{"compound": "trigonal TiSiC2", "space_group": "P3m1", "system": "tantalum atom occupying a titanium lattice site (site 2 of 3), 1 of 9 replaced", "method": "DFT (LDA)", "remark": "doubtful: the moment doesn't fit the electron count, so bands are partly filled on this k-mesh", "net spin magnetization integrated over the cell [μ_B]": 0.663, "max. atomic spin moment m_s [μ_B]": 0.112}
{"compound": "CsCl-type RuTi", "system": "(1 1 0)-oriented surface, film thickness 12.9 Å", "method": "vdW-DF-cx", "work function φ [eV]": 4.62}
{"compound": "orthorhombic Zn4Hg2CdBeSe4Te4", "space_group": "Fmm2", "method": "DFT-PBE", "remark": "doubtful: it includes the strain energy of another functional's geometry", "enthalpy of mixing ΔH_mix from the Pmm2 end members CdHgZn2Se2Te2 and BeHgZn2Se2Te2 [meV/atom]": 4.771}
{"compound": "hexagonal Ge3C", "space_group": "P63mc", "system": "(11-20)-oriented surface, film thickness 5.5 Å", "method": "DFT-PBEsol", "density of states within about 0.2 eV of the Fermi energy [states/eV per atom]": 0.433}
{"compound": "tetragonal TaKO3", "space_group": "P4mm", "method": "DFT-PBEsol", "calculated bandgap energy [eV]": 2.08, "measured": "TaKO3 (perovskite, Pm-3m): band gap 3.5 eV (approximate)"}
{"compound": "Hf2ZrS3Se3", "space_group": "P3m1", "method": "HSEsol", "calculated largest eigenvalue gap in the neighborhood of the Fermi level [eV]": 0.706, "calculated highest occupied to lowest unoccupied eigenvalue gap [eV]": 0.706}
{"compound": "In6SbAs4P", "space_group": "Cm", "method": "DFT-PBEsol", "average distance between P and its 4 nearest neighbours [Å]": 2.570, "average distance between Sb and its 4 nearest neighbours [Å]": 2.791}
{"compound": "GaN", "system": "(110) slab, approximately 11 Å thick, with In on the outermost Ga sites", "method": "PBE0@PBE", "EA [eV]": 3.93}
{"compound": "orthorhombic RbO", "space_group": "Immm", "system": "(1 0 0)-oriented surface, film thickness 4.2 Å", "method": "SevenNet-l3i5 (machine-learned potential)", "surface energy [J/m²]": 0.26}
{"compound": "BiSb3Te6", "system": "two-dimensional structure", "method": "DFT-PBEsol", "a-axis length [Å]": 4.248, "length of lattice vector b [Å]": 7.380, "geometric thickness (center to center of the outermost atoms) [Å]": 7.399}
{"compound": "Au", "space_group": "Im-3m", "system": "(111) surface, 13.1 Å film", "method": "WC", "density of states within about 0.2 eV of the Fermi energy [states/eV per atom]": 0.268}
{"compound": "PtZrS2Se2", "system": "iodine atom occupying a sulfur lattice site (next to 1 Pt and 2 Zr) in a sheet, 8.33% I substitution", "method": "DFT (LDA)", "net spin magnetization integrated over the cell [μ_B]": 0.984, "max. atomic spin moment m_s [μ_B]": 0.146}
{"compound": "monoclinic Si4Ge3C", "space_group": "Cm", "method": "DFT-PBEsol", "average distance between Ge and its 4 nearest neighbours [Å]": 2.359, "average distance between C and its 4 nearest neighbours [Å]": 2.044}
{"compound": "rhombohedral Pb2GaHg2Pt", "space_group": "R-3m", "method": "DFT-r2SCAN", "density of states within about 0.2 eV of the Fermi energy [states/eV per atom]": 0.360}
{"compound": "face-centered cubic Rh", "system": "(1 1 0)-oriented surface, film thickness 13.4 Å", "method": "DFT-PBEsol", "calculated bandgap energy [eV]": 0.00, "measured": "bulk Rh (Fm-3m): band gap 0 eV (a metal, no gap)"}
{"compound": "orthorhombic In2SeS", "space_group": "Pmn21", "system": "(1 0 0)-oriented surface, film thickness 8.1 Å", "method": "PBEsol+D3", "calculated E_g^dir [eV]": 1.152}
{"compound": "tetragonal ZnMg3O4", "space_group": "P4/mmm", "method": "DFT-PBEsol", "volume per atom [Å3/atom]": 9.4}
{"compound": "trigonal TiHf2Si3C6", "space_group": "P31m", "method": "SevenNet-0 (machine-learned potential)", "K_0 [GPa]": 193}
{"compound": "orthorhombic Si12C10SnGe", "space_group": "Amm2", "method": "DFT-PBE", "remark": "doubtful: it includes the strain energy of another functional's geometry", "E_f [eV/atom]": 0.06}
{"compound": "monoclinic VCsAs2Te7", "space_group": "C2", "system": "(1 0 0)-oriented surface, film thickness 10.6 Å", "method": "DFT-PBE", "max. atomic spin moment m_s [μ_B]": 1.220}
{"compound": "monoclinic MoWS4", "space_group": "Cm", "method": "GLLB-SC", "calculated E_g^dir [eV]": 2.019, "measured": "Mo0.5W0.5S2 (alloy, 2H, P63/mmc): smallest direct gap 1.94 eV (80 K, reflectance spectroscopy)"}
{"compound": "monoclinic CoRuSi2", "space_group": "P21", "system": "(1 0 0)-oriented surface, film thickness 4.6 Å", "method": "DFT-PBEsol", "mean NN distance [Å]": 2.308, "distance between the top and bottom atomic planes of the slab [Å]": 3.329, "shortest interatomic distance [Å]": 2.298}
{"compound": "cubic CoMoSi", "space_group": "F-43m", "system": "(1 1 0)-oriented surface, film thickness 3.9 Å", "method": "DFT-PBEsol", "remark": "doubtful", "spin polarization around the Fermi energy [%]": -7.10}
{"compound": "rock-salt SnTe", "space_group": "Fm-3m", "system": "(001) surface, 15.7 Å film", "method": "LDA+SOC", "remark": "doubtful: it includes the strain energy of another functional's geometry", "surface energy [J/m²]": 0.32}
{"compound": "Zr2CoP", "space_group": "P21/m", "system": "(010) surface, 3.6 Å film", "method": "DFT-PBE", "density of states within about 0.2 eV of the Fermi energy [states/eV per atom]": 1.011}
{"compound": "tetragonal Ti4NiCoRh2", "space_group": "P4/mmm", "method": "DFT (LDA)", "density of states within about 0.4 eV of the Fermi energy [states/eV per atom]": 1.237, "spin polarization around the Fermi energy [%]": 1.57, "max. atomic spin moment m_s [μ_B]": 0.509}
{"compound": "cubic Sn2Au", "space_group": "Fm-3m", "system": "(1 1 1)-oriented surface, film thickness 7.7 Å", "method": "DFT (LDA)", "mean NN distance [Å]": 2.825, "distance between the top and bottom atomic planes of the slab [Å]": 5.690, "shortest interatomic distance [Å]": 2.774}
{"compound": "monoclinic NbLuO4", "space_group": "P21", "method": "DFT-PBE", "volume per atom [Å3/atom]": 12.0}
{"compound": "orthorhombic PbSrLi2N2", "space_group": "Fmmm", "method": "vdW-DF-C09", "remark": "doubtful: the cell and its end members may not have kept one structure", "enthalpy of mixing ΔH_mix from the P42/mmc end members LiSrN and LiPbN [meV/atom]": -20.71}
{"compound": "ScInN2", "space_group": "C2/m", "system": "(100) surface, 13.6 Å film", "method": "DFT (LDA)", "calculated bandgap energy [eV]": 1.57}
{"compound": "rhombohedral TaScC2", "space_group": "R-3m", "system": "lead atom occupying a tantalum lattice site, 1 of 7 replaced", "method": "PET-OMAD-S (machine-learned potential)", "ΔE_sub [eV]": 7.69}
{"compound": "tetragonal AlInP2", "space_group": "P-4m2", "system": "(1 0 0)-oriented surface, film thickness 18.0 Å", "method": "DFT-r2SCAN", "calculated E_g^dir [eV]": 1.847, "measured": "Al0.5In0.5P (alloy, F-43m): smallest direct gap 2.61 eV (film, 6e+17 carriers per cm³, p-type cladding layer in laser structure, photoreflectance)"}